Calculated properties

Formula & Symmetry & System & Functional & Remark & Result & experiment \\
\hline
ScTlS2 & P63/mmc & - & r²SCAN & - & theoretical minimum direct energy gap 1.984 eV & - \\
In$_2$PAs & R3m & - & GGA-PBE & - & formation energy -0.23 eV atom⁻¹ & - \\
barium titanium oxide & Amm2 & - & rigid-ion Morse (force field) & doubtful; without LO-TO splitting & maximum zone-center phonon frequency (no LO-TO splitting) 643 cm^-1 & highest zone-centre phonon = 532 cm⁻¹ (Raman scattering) \\
K2Mn2O3 & P21/c & -2.25% biaxial strain in the (100) plane, other dimensions held & GGA-PBE & - & maximum atom-resolved spin moment 4.325 Bohr magnetons; strain energy per atom 8.747 meV/atom; mean biaxial stress (tension positive) -3.685 GPa & - \\
MgHgS2 & R3m & -2.4% uniaxial strain along [11-20], other dimensions held & DFT-LDA & without LO-TO splitting & maximum zone-center phonon frequency (no LO-TO splitting) 359 cm^-1 & - \\
ScAg2 & I4/mmm & +1.5% uniaxial strain along [110] & GGA-PBE & without LO-TO splitting & maximum zone-center phonon frequency (no LO-TO splitting) 203 cm^-1 & - \\
thortveitite-type In2Ge2O7 & C2/m & at 12 GPa & GGA-PBE & - & hole effective mass (harmonic mean over directions) 1.696 m₀ & - \\
HfGe2SiO8 & P3m1 & - & GGA-PBEsol & without LO-TO splitting & maximum zone-center phonon frequency (no LO-TO splitting) 1130 cm^-1 & - \\
molybdenum(IV) telluride & - & nanosheet & GGA-PBEsol & - & in-plane ⟨Y$_{2D}$⟩ 87.56 N/m & - \\
Rb2PbCl6 & Fm-3m & - & r2SCAN0 & - & theoretical minimum direct energy gap 3.210 eV & - \\
Ga2SeS & P-6m2 & -2.4% uniaxial strain along [11-20] & DFT-LDA & - & theoretical minimum direct energy gap 0.997 eV & - \\
Sb$_2$STe$_2$ & - & nanosheet & GGA-PBE & - & E$_{vac}$ − E$_{VBM}$ 5.20 eV & - \\
SnSe & - & sheet, on the lattice of GeSe & PW91 & - & E$_{vac}$ − E$_{CBM}$ 3.35 eV & - \\
15R-carborundum & - & biaxially strained by +2.4% in the (0001) plane & GGA-PBEsol & - & theoretical band gap 1.69 eV & unstrained SiC (15R, R3m): band gap = 3.0 eV (indirect) \\
germanium oxide & Pccn & - & GGA-PBEsol & - & mean atomic volume 16.4 Å^3/atom & GeO2 (P42/mnm): volume = 9.23 Å³/atom (diffraction) \\
SnPtS2Se2 & - & sheet, -1.2% biaxial strain in its plane & RPBE & - & theoretical band gap 0.95 eV & - \\
Mg$_4$As$_2$O$_9$ & P-3 & at 4 GPa & GGA-PBEsol & - & theoretical minimum direct energy gap 1.605 eV & - \\
LiBiBr4 & - & sheet, -0.5% biaxial strain in its plane & HSE & - & E$_{vac}$ − E$_{VBM}$ 7.57 eV & - \\
Sn$_2$ZnCdO$_6$ & R3 & - & DFT-LDA & doubtful & hole effective mass (harmonic mean over directions) 2.861 m₀ & - \\
GeSi2N4 & R3m & at 8 GPa & DFT-LDA & - & hole effective mass (harmonic mean over directions) 0.863 m₀ & - \\
MoHfO$_5$ & I4mm & - & PET-OMat-S (machine-learned potential) & - & mean atomic volume 19.4 Å^3/atom & - \\
caesium hexafluorohafnate & Fm-3m & at 5 GPa & GGA-PBE & - & mean atomic volume 18.7 Å^3/atom & Cs2HfF6 (P-3m1) at ambient pressure: volume = 19.65 Å³/atom (diffraction) \\
GeSi$_3$O$_8$ & C2 & +1.6% (001) biaxial strain, out-of-plane dimension fixed & MACE-MPA-0 (machine-learned potential) & - & strain energy per atom 1.429 meV/atom; mean biaxial stress (tension positive) 0.892 GPa & - \\
PbCdO$_2$ & - & nanosheet & HSE03 & doubtful & E$_{vac}$ − E$_{CBM}$ 2.28 eV & - \\